Simulation summary

tetraberyllium boride (P4/nmm, #129) / HSEsol / elastic constant C33: 328 GPa / elastic constant C44: 184 GPa / elastic constant C66: 121 GPa
hexagonal vanadium diboride / BEEF-vdW / elastic constant C33: 484 GPa / elastic constant C44: 229 GPa / elastic constant C66: 283 GPa
α-tin (Fd-3m, #227) / rVV10 / elastic constant C33: 52.2 GPa / elastic constant C44: 23.3 GPa / elastic constant C66: 23.3 GPa; vs measured: C44 36.2 GPa (inelastic neutron scattering)
BeAl2O4 (Pnma) / MS2 / elastic constant C33: 525 GPa / elastic constant C44: 147 GPa / elastic constant C66: 147 GPa
orthorhombic OsB2 (Pmmn) / B3LYP / elastic constant C33: 722 GPa / elastic constant C44: 180 GPa / elastic constant C66: 200 GPa
diaspore (aluminium oxyhydroxide) / vdW-DF-cx / elastic constant C33: 267 GPa / elastic constant C44: 93.4 GPa / elastic constant C66: 127 GPa
rock-salt yttrium monosulfide (Fm-3m, #225) / rVV10 / elastic constant C33: 228 GPa / elastic constant C44: 21.0 GPa / elastic constant C66: 21.0 GPa; vs measured: C44 30 GPa
hexagonal close-packed ruthenium metal / vdW-DF2 / elastic constant C33: 507 GPa / elastic constant C44: 145 GPa / elastic constant C66: 153 GPa; vs measured: C33 624 GPa (hcp, 300 K), C44 189.1 GPa, C66 191.3 GPa (hcp, single crystal, 173 K)